First-principles data

Formula, Space group, Theory, Formation enthalpy [eV atom⁻¹], expt.
boehmite (AlO₂H), "Cmc2₁, #36", r2SCAN+rVV10, -2.54, "formation enthalpy -994.2 kJ/mol (powder, 298 K, high-temperature oxide-melt drop solution calorimetry)"
ordered PdCd₀.₅Zn₀.₅, "Cmmm, #65", r2SCAN meta-GGA, -0.48, -
NbCa₃ON₃, "R3m, #160", r2SCAN+rVV10, -1.83, -
Si₃O₄NCl, "Cm, #8", r2SCAN meta-GGA, -2.44, -
HgPbS₂, "C2, #5", HSE06+D3, -0.36, -
AgC₂N₃, "Cmcm, #63", optB86b-vdW, 0.38, -
Ga₃AsSe₂, "P3m1, #156", r2SCAN+D4, -0.57, -
Mo₃BaS₃, "P6₃/m, #176", r2SCAN+rVV10, -1.09, -
GaCsSbBr₇, "Pnma, #62", r2SCAN+rVV10, -1.11, -
Tc4PH3, R3m, r2SCAN meta-GGA, -0.15, -
ReTeS, "F-43m, #216", r2SCAN+rVV10, -0.45, -
Ga₂ZnAsP₂H₃Se, "Cmc2₁, #36", HSE06 hybrid DFT, -0.33, -